Computed values

1. Ge2TeS (P4/mmm): DFT (PBE) formation energy -0.06 eV/atom
2. Ga2AlN3 (P3m1), at 9 GPa: HSE06@PBE computed smallest direct gap 4.027 eV; vs observed: Ga2AlN3 (alloy, P63mc): band gap 4.09 eV (film, photoluminescence peak)
3. AlIn₃Sb₂As₂ (R3m): PET-MAD-S 1.6 (machine-learned potential) polycrystalline shear modulus in the Voigt-Reuss-Hill approximation 24.59 GPa, E_Hill 63.48 GPa, elastic tensor component C11 85.30 GPa, elastic tensor component C12 33.55 GPa, elastic tensor component C13 29.42 GPa, elastic tensor component C33 100.9 GPa
4. 3C-SiC (F-43m), +2% biaxial strain in the (001) plane: GW (G₀W₀@LDA) computed band gap 1.91 eV; vs observed: unstrained SiC (β (cubic, diamond-type), F-43m): band gap 2.2 eV
5. Ge3Si (P63mc), +4.5% shear strain between [0001] and [1-100]: DFT (PBEsol) (remark: without LO-TO splitting) highest phonon wavenumber at q = 0 (without LO–TO splitting) 394 cm⁻¹
6. ZnSn₂MgO₄ (P4mm): DFT (r2SCAN) directional harmonic mean hole mass ⟨1/mh*⟩⁻¹ 0.652 mₑ
7. InGaPAs (R3m), +1% biaxial strain in the (0001) plane, other dimensions held: DFT (PBEsol) (remark: without LO-TO splitting) highest phonon wavenumber at q = 0 (without LO–TO splitting) 310 cm⁻¹
8. CsRbGe2Cl6 (Pm), +0.8% uniaxial strain along [100]: SevenNet-0 (machine-learned potential) energy relative to the unstrained structure 0.076 meV atom⁻¹, σ (uniaxial, tension positive) 0.085 GPa
9. CoAu2Cu (C2/m), +6.75% shear strain between [100] and [010]: DFT (PBE) net spin moment 0.43 Bohr magnetons per atom
10. In4Te2SeS (P3m1), -1.5% biaxial strain in the (0001) plane: CHGNet 0.3.0+D3(BJ) (machine-learned potential) (remark: doubtful: it relaxed to a cell whose proportions differ from the given one's by over 8%) mean atomic volume 30.6 Å3/atom
11. kesterite CZTS, biaxially strained by -0.8% in the (001) plane: DFT (PBEsol) mean atomic volume 19.4 Å3/atom; vs observed: unstrained Cu2ZnSnS4 (I-4): volume 20.02 Å³/atom (293 K, diffraction)
12. In₂ClBr, sheet, biaxially strained in plane by +1%: WC directional harmonic mean hole mass ⟨1/mh*⟩⁻¹ 0.663 mₑ
13. ScGaAl2O6 (R3): DFT (PBE) computed band gap 4.68 eV
14. bismuth tellurochloride (P6₃mc): r²SCAN+D3(BJ) computed smallest direct gap 1.478 eV; vs observed: band gap 0.77 eV (an absorption edge that doping may raise slightly, at 5 K, by infrared transmission, on thin flakes)
15. CdPb₃Se₄ (R3̄m), in the Pb₃ZnSe₄ lattice: DFT (PBE) computed band gap 0.47 eV
16. PtRu3GeSi3 (Pm): MACE-MPA-0 (machine-learned potential) polycrystalline shear modulus in the Voigt-Reuss-Hill approximation 94.68 GPa, E_Hill 244.0 GPa, Poisson's ratio (Hill) 0.288, isotropic aggregate VP 5.811 km s⁻¹, transverse wave speed cT in a polycrystalline solid 3.169 km s⁻¹, Debye temperature from elastic wave velocities 432.3 K
17. half-Heusler PdScSb: DFT (LDA) directional harmonic mean hole mass ⟨1/mh*⟩⁻¹ 0.322 mₑ, polycrystalline shear modulus in the Voigt-Reuss-Hill approximation 53.53 GPa, E_Hill 139.8 GPa, elastic tensor component C11 176.1 GPa, elastic tensor component C12 91.85 GPa
18. In₆ZnSiN₈ (P3m1): SevenNet-0 (machine-learned potential) (remark: without LO-TO splitting) highest phonon wavenumber at q = 0 (without LO–TO splitting) 678 cm⁻¹
19. Sr2AlBiO6 (Fm-3m), at 3 GPa: rev-vdW-DF2 (remark: doubtful) directional harmonic mean hole mass ⟨1/mh*⟩⁻¹ 0.969 mₑ
20. CrLi₃S₄ (P4̄3m): HSEsol computed band gap 0.00 eV
21. Rb2V3O8 (P4bm): PBE+U formation energy -2.46 eV/atom
22. NbSSe (P6̄m2), uniaxial ε_[11̄00] = +1.5%, ε⊥ = 0: PBE+D3(BJ) (remark: doubtful: the differences between the cells may be largely numerical noise or rounding) D(E) averaged from about 0.2 eV below to about 0.2 eV above EF 0.907 states/eV per atom
23. In2Ga2Se3Te (P3m1), -4.5% biaxial strain in the (0001) plane: PBE+D3(BJ) energy relative to the unstrained structure 33.80 meV atom⁻¹, average in-plane normal stress (+ tensile, − compressive) -4.516 GPa
24. HfSiC₂ (P3m1): DFT (r2SCAN) mean atomic volume 13.1 Å3/atom
25. hexagonal tungsten disilicide (P6₂22): DFT (r2SCAN) lattice constant a 4.582 angstrom, c 6.609 angstrom, density ρ 9.948 g/cm3, ⟨dNN⟩ 2.563 angstrom, shortest W nearest-neighbor distance 2.576 angstrom; vs observed: a = 4.614, c = 6.414 Å (CrSi2 type, hexagonal, 300 K), density 10.12 g/cm³ (CrSi2 type (C40), X-ray density)
26. RbAgS (P4/nmm): HSE06+D3(BJ) computed band gap 1.73 eV
27. barium selenide (P6₃/mmc), optimized at 0.5 GPa from an initial P63/mmc cell: DFT (PBE) (remark: doubtful: it includes the strain energy of another functional's geometry) enthalpy relative to the rock-salt phase 63.48 meV atom⁻¹
28. SiGe (Pm): DFT (PBE) shortest Si nearest-neighbor distance 2.384 angstrom
29. SnOsSe (Pmn2₁): DFT (PBEsol) average electron effective mass 0.66 mₑ
30. Cu₂Ni₃Co₃ (Pmm2), biaxially strained by +1% in the (100) plane: DFT (PBEsol) longest center-to-vertex distance in the Cu coordination polyhedron 2.542 angstrom, out-of-plane strain normal to (100) -0.648 %
31. GeSi3 (Pmn21), +1.5% biaxial strain in the (010) plane: DFT (PBEsol) computed smallest direct gap 0.393 eV
32. Ca₂Sr₂As₂O (Imm2): DFT (PBEsol) density ρ 4.079 g/cm3, ⟨dNN⟩ 2.627 angstrom, lattice constant a 4.589 angstrom, unit-cell parameter b 4.706 angstrom, c 15.88 angstrom, As-site bond length averaged over the 9 nearest neighbours 3.232 angstrom